Simulation summary

Compound & Symmetry & experimental value & Theory & Remark & Result \\
\hline
VO2(M1) & - & volume 9.79 Å³/atom (diffraction) & r2SCAN+U+rVV10 & - & volume per atom 10 Å3/atom \\
In2Ge3Sb2 & Pc & - & r2SCAN+rVV10 & - & E_hull (compound itself excluded from the hull) 66 meV atom⁻¹; atomisation energy per atom 3.34 eV atom⁻¹ \\
Nb4Fe4BeAl15 & P-4m2 & - & r²SCAN & - & bulk modulus 136 GPa \\
La2Co2In & Cmmm & - & r²SCAN & - & net spin moment 0.0 μB/atom \\
Ca3ScTiO6 & R-3c & - & r²SCAN & - & enthalpy of formation -3.3 eV atom⁻¹ \\
Sc2In & P63/mmc & - & r²SCAN & the magnetic order is undecided & net spin moment 0.3 μB/atom \\
Sr2V2O5 & Pnma & - & r2SCAN+U & the magnetic order is undecided & maximum local magnetic moment 1.47 μB; μ0M 0.00 T; lowest energy among non-FM spin configurations, referenced to FM -20 meV per magnetic atom \\
Li2MnN2 & Ibam & - & r²SCAN & - & maximum local magnetic moment 1.55 μB; μ0M 0.00 T; lowest energy among non-FM spin configurations, referenced to FM -252.1 meV per magnetic atom \\
Nb2VO7 & C2 & - & r2SCAN+U+rVV10 & - & calculated density 4.39 g cm⁻³; E_hull (compound itself excluded from the hull) 45 meV atom⁻¹ \\
Zn2PdIrS5 & P-1 & - & r2SCAN+rVV10 & - & net spin moment 0.0 μB/atom \\
Cu2CSe3 & P1 & - & r2SCAN+rVV10 & - & enthalpy of formation -0.1 eV atom⁻¹ \\
IrP2O5 & P-1 & - & r²SCAN & - & enthalpy of formation -1.7 eV atom⁻¹ \\
TiNb2O5 & P1 & - & r2SCAN+U & the magnetic order is undecided & maximum local magnetic moment 0.61 μB; μ0M 0.06 T; lowest energy among non-FM spin configurations, referenced to FM 0.0 meV per magnetic atom \\
Rh2WO7 & P21/c & - & r2SCAN+rVV10 & the magnetic order is undecided & net spin moment 0.2 μB/atom \\
ordered Ge0.4Si0.6Se & C2 & - & r2SCAN+rVV10 & - & calculated density 4.12 g cm⁻³; E_hull (compound itself excluded from the hull) 133 meV atom⁻¹; atomisation energy per atom 3.85 eV atom⁻¹; electronic density of states at the Fermi level N(EF) 0.06 per eV per atom \\
Ni2WAl & P-1 & - & r²SCAN & - & calculated density 10.86 g cm⁻³; E_hull (compound itself excluded from the hull) 70 meV atom⁻¹; electronic density of states at the Fermi level N(EF) 0.41 per eV per atom \\
Hf2GeN4 & R-3 & - & r²SCAN & - & net spin moment 0.0 μB/atom \\
Na9Tl3NiCo7W6O32 & Cm & - & r2SCAN+U & - & enthalpy of formation -1.8 eV atom⁻¹ \\
FeMoF6 & Pmn21 & - & r2SCAN+U & - & volume per atom 16 Å3/atom \\
Mg3RuO5 & Cc & - & r²SCAN & - & enthalpy of formation -2.3 eV atom⁻¹ \\
Ti3MoN5 & Pmma & - & r²SCAN & - & net spin moment 0.0 μB/atom \\
Zn2CoMnO4 & P3m1 & - & r2SCAN+U & - & volume per atom 12 Å3/atom \\
Zr2OSe3 & P4/nmm & - & r2SCAN+rVV10 & - & calculated density 6.39 g cm⁻³; E_hull (compound itself excluded from the hull) 177 meV atom⁻¹; atomisation energy per atom 5.77 eV atom⁻¹; electronic density of states at the Fermi level N(EF) 0.16 per eV per atom \\
SiNCl & Pca21 & - & r²SCAN & - & calculated density 2.37 g cm⁻³; E_hull (compound itself excluded from the hull) -19 meV atom⁻¹; atomisation energy per atom 4.95 eV atom⁻¹ \\
Zn3PtO5 & Pmn21 & - & r2SCAN+rVV10 & - & enthalpy of formation -1.3 eV atom⁻¹ \\
Ti2SiAs & Cmcm & - & r²SCAN & the crystal is unstable & energy released on H2 uptake 0.80 eV per molecule \\
RbLiS & P4/nmm & - & a search for other structures (r2SCAN, from learned potentials' guesses) & - & energy difference E(lowest other structure found) − E(crystal) 24 meV atom⁻¹ \\
MgMo2CN2 & R-3m & - & r²SCAN & - & bulk modulus 291 GPa \\
NiTiMoO6 & P21/c & - & r2SCAN+U & - & enthalpy of formation -2.2 eV atom⁻¹ \\
ordered Ge0.5Si0.5 & R-3m & - & r2SCAN+rVV10 & - & enthalpy of formation 0.0 eV atom⁻¹ \\
La2Be2GeSi(11-24) surface & P-6m2 & - & r²SCAN & - & work function Φ 3.2 eV \\
MnFe2IrB2 & I41md & - & r²SCAN & the magnetic order is undecided & net spin moment 1.4 μB/atom \\